rhombohedral BNb₂ (space group R3̄m, no. 166) / r²SCAN / volume 14.3 Å³/atom
tetragonal AuHf₄Ir (space group P4/mmm, no. 123), +2% uniaxial deformation along [001] / HSE06 / volume 19.8 Å³/atom
monoclinic O₃SeSi₂ (space group C2, no. 5) / r²SCAN / volume 17.5 Å³/atom
tetragonal beryllium monoxide (BeO) (space group I4/m, no. 87) / PBEsol / volume 8.0 Å³/atom [expt.: BeO (P63mc): volume = 6.90 Å³/atom (diffraction)]
cubic indium digermanate / PBE0 / volume 10.4 Å³/atom [expt.: In2Ge2O7 (C2/m): volume = 12.54 Å³/atom (diffraction)]
tetragonal C₄Fe₄LaSr₃ (space group I4mm, no. 107) / HISS / volume 17.8 Å³/atom
cubic Ba₂GaNbO₆ (space group Fm3̄m, no. 225) / LDA / volume 12.7 Å³/atom
cubic CoInSb (space group F4̄3m, no. 216) / PBEsol / volume 19.0 Å³/atom
tetragonal AlAs₅Ga₂In₂ (space group I4̄m2, no. 119) / PET-OMat-S (machine-learned potential) / volume 26.0 Å³/atom
V5Pd (space group Cmmm) / LDA / volume 12.8 Å³/atom
chalcopyrite ZnSnP2 (space group I-42d) / GAM / volume 23.3 Å³/atom
Cs2SnCl4I2 (space group I4/mmm) / LDA / volume 32.2 Å³/atom
monoclinic Ag₂C₃CuN₃S₃ (space group Cm, no. 8) / LDA / volume 18.9 Å³/atom
TaTe4 (space group P4/mcc) / r²SCAN / volume 30.4 Å³/atom [expt.: TaTe4 (P4cc): volume = 28.89 Å³/atom (diffraction)]
Cd2SbAsS4Br2 (space group Cm) / r²SCAN+rVV10+SOC / volume 24.0 Å³/atom
K2BaMo2O8 (space group R-3m), +2% uniaxial strain along [1-100] / PBEsol / volume 17.0 Å³/atom